Calculated properties

LiAuS (#70), +2% isotropic strain within the (100) plane / HSE06@PBE / computed band gap 2.13 eV
SnSTe, two-dimensional crystal / PBE / work function 5.22 eV
Heusler LiAg2Sn / PET-MAD-S 1.6 (machine-learned potential) / volume 18.1 Å³ per atom [experiment: volume = 17.90 Å³/atom (293 K, diffraction)]
Ga4AlAs5 (#8) / PBE / mean electron mass 0.03 electron masses
rhombohedral Sb (R-3m) / PBEsol / density of states within about 0.4 eV of the Fermi level 0.163 states/eV per atom
Hf3NbFe8 (P3m1), +0.8% uniaxial strain along [0001] / PBE / net moment 0.98 μB per atom
Sr2MnNbO6 (#139) / PBE+U / lattice constant a 5.770 Å / lattice constant c 7.834 Å
Ti2WNiSi4 (#6), -3% biaxial strain parallel to (100), zero out-of-plane strain / PBEsol / mean distance to the nearest neighbour 2.363 Å / shortest distance from Ni to its first shell of neighbours 2.268 Å / longest distance from Ni to its first shell of neighbours 2.860 Å
Zn5HgS6 (#156) / Stillinger-Weber (force field) / volume 20.6 Å³ per atom
Na2O (#224), with the lattice vectors of Ag2O / PBEsol / computed band gap 0.82 eV
ScIrAs (#189) / PET-MAD-S 1.6 (machine-learned potential) / elastic constant C44 56.48 GPa / Poisson's ratio (Hill average) 0.316 / longitudinal speed of sound in a polycrystal 4.792 km/s / transverse speed of sound in a polycrystal 2.487 km/s / elastic Debye temperature 326.2 K
hexagonal GeO2 / PBE+D3(BJ) (remark: doubtful: it includes the strain energy of another functional's geometry) / energy relative to the Pbcn structure 28.74 meV/atom
Nb2Si2Ge3C (#42) / PET-OMat-S (machine-learned potential) / energy of formation 0.26 eV per atom
Ti3Nb2C2N3 (#44), -2.25% isotropic strain within the (001) plane / r2SCAN / volume 10.0 Å³ per atom
HgCd3S2Se2 (P3m1) / PBEsol / shear modulus (Hill average) 15.91 GPa / Young's modulus (Hill average) 43.61 GPa / elastic constant C11 79.19 GPa / elastic constant C12 48.21 GPa / elastic constant C13 40.47 GPa
rock salt YS, under 1.5 GPa pressure / WC / volume 20.2 Å³ per atom [experiment: YS (Fm-3m) at ambient pressure: volume = 20.65 Å³/atom (diffraction)]